Simulation summary

Formula & Symmetry & Case & Method & Remark & Conduction band minimum below the vacuum level [eV] & experiment \\
\hline
Pb₂TaRuO₆ & R3̄ & (112̄0) face, 11.3 Å thick film & r²SCAN+rVV10 & - & 4.5 & - \\
InGa5TeSe5 & - & neutral In-on-Ga antisite (site 1 of 5) in a sheet, 36-atom cell & DFT (PBEsol) & doubtful & 4.0 & - \\
Fr₅Br₂I₃ & C2/m & (110) face, 10.1 Å thick film & HSE06 hybrid DFT & - & 1.6 & - \\
Li₂SiO₃ & Cmc2₁ & (110) face, 4.7 Å thick film & r2SCAN meta-GGA & - & 1.4 & - \\
ScNb₂O₆ & P2₁/c & (010) face, 9.5 Å thick film & DFT (PBEsol) & - & 4.3 & - \\
LuScS₂Br₂ & Pmm2 & 2D form, number of layers: 2 & r2SCAN meta-GGA & doubtful & 4.5 & - \\
TiVO₄ & Imm2 & (010) face, 7.5 Å thick film & r2SCAN meta-GGA & - & 4.6 & - \\
Bi₂STeI₂ & - & Br substitutional on I (Br_{I}) (site 2 of 2) in a sheet, 1 out of 12 & DFT (PBEsol) & doubtful & 4.7 & - \\
Cs₂NaCrF₆ & Fm3̄m & (110) face, 9.2 Å thick film & r²SCAN+rVV10 & - & 2.4 & - \\
epsilon-InSe & - & 2D form, number of layers: 2 & HSE06@PBE & - & 4.3 & InSe (layered, R3m): electron affinity = 4.45 eV (few layers) \\
In₆TeS₃Se₂ & Cm & 2D form, 1 monolayer & r²SCAN+D3(BJ) & doubtful & 4.3 & - \\
TiMo₄S₈Se₂ & - & 2D form & MS-PBEl & doubtful & 5.6 & - \\
Mg2Zn3Te5 & I-4m2 & (100) surface, 8.8 Å film & HSE12 & - & 3.0 & - \\
HfTi₂SiO₈ & Imm2 & (100) face, 9.6 Å thick film & LAK & - & 6.0 & - \\
Cs₂PtHgBr₆ & I4/mmm & (100) face, 11.7 Å thick film & HSE12 & - & 4.2 & - \\
SrLaCuTe3 & P21/m & (010) surface, 8.7 Å film & HSE06 hybrid DFT & - & 3.1 & - \\
Sc₂Te₃ & R3̄ & (112̄0) face, 3.5 Å thick film & r2SCAN meta-GGA & - & 4.2 & - \\
TeO3 & C2/m & sheet, 2 layers & r²SCAN+rVV10 & - & 6.3 & - \\
PtSSe & P3̄m1 & 2D form, number of layers: 4 & rVV10 & - & 4.6 & - \\
Fr₃OI & P6₃/mmc & (101̄0) face, 7.0 Å thick film & HSE06 hybrid DFT & - & 1.5 & - \\
LaYO₃ & P6/mmm & (101̄1) face, 8.1 Å thick film & HSE06 hybrid DFT & - & 1.1 & - \\
NaHF₂ & Pnnm & (001) face, 5.2 Å thick film & r2SCAN meta-GGA & - & 0.8 & - \\
Ba2MgF6 & - & (100) film, about 8 Å thick (on the ordered crystal's own axes), with Cl for the outermost F & HISS & - & 1.6 & - \\
Cu₂InAlSe₄ & I4̄2m & (100) face, 5.7 Å thick film & r2SCAN meta-GGA & - & 4.0 & - \\